Calculated properties

crystal; symmetry; case; lab value; theory; remark; result
rhombohedral Pt3NiAl4; R3, no. 146; +1% equibiaxial strain in (0001), other strain components zero; -; DFT-LDA; -; "electronic DOS in a window of about ±0.2 eV centered on the Fermi energy 0.193 states/eV per atom; energy relative to the unstrained structure 3.863 meV atom⁻¹; mean in-plane stress σ∥ (positive = tensile) 4.447 GPa"
TiW2Se6; R-3; -; -; rev-vdW-DF2; -; formation enthalpy -0.58 eV/atom
rutile NbO2; -; -; density 5.9 g/cm³ (rutile type), a = 4.84, c = 2.99 Å (rutile type, powder); GGA-PBEsol; -; "mass per unit volume 5.941 g/cm3; average nearest-neighbor distance ⟨dNN⟩ 2.009 angstrom; lattice parameter along the a axis 4.922 angstrom; c 2.882 angstrom; mean Nb-site bond distance (CN = 6) 2.043 angstrom"
sinoite (Si2N2O); -; -; -; PBE+D3(BJ); -; electron band mass 0.46 m_0
monoclinic Bi2Sb2SeTe5; Cm, no. 8; uniaxial strain ε = +4.5% along [010]; -; PBE+D3(BJ); -; "energy relative to the unstrained structure 9.358 meV atom⁻¹; uniaxial normal stress (compression negative) 2.067 GPa"
monoclinic HfPtS4; P2/m, no. 10; -; -; GW (G0W0 from PBE); doubtful: the step to a band edge, which was taken from another method's bands, may not hold here; calculated band gap Eg 1.36 eV
trigonal Mg3Zn3TeS2Se3; P31m, no. 157; -; -; GGA-PBE; without LO-TO splitting; highest-frequency Γ mode without LO–TO splitting 350 cm-1
Ta3Ni2Si; Fd-3m; at 7.5 GPa; -; GGA-PBEsol; -; V/N 13.7 Å3/atom
trigonal BeMgO2; P3m1, no. 156; -; -; HSE; -; calculated Eg^dir 5.543 eV
hexagonal TiMoSe4; P-6m2, no. 187; -; -; DFT-LDA; -; electronic DOS in a window of about ±0.2 eV centered on the Fermi energy 0.246 states/eV per atom
cubic Zr4Co7Ge6; Im-3m, no. 229; under biaxial strain of +0.8% in the (001) plane; -; PET-OMat-S (machine-learned potential); -; V/N 14.6 Å3/atom
rhombohedral ordered Al1.5Ga0.5O3; R3, no. 146; -; Al1.5Ga0.5O3 (alloy, R-3c): band gap 7.88 eV (film, XPS energy-loss onset); PBE0@PBE; -; calculated Eg^dir 7.424 eV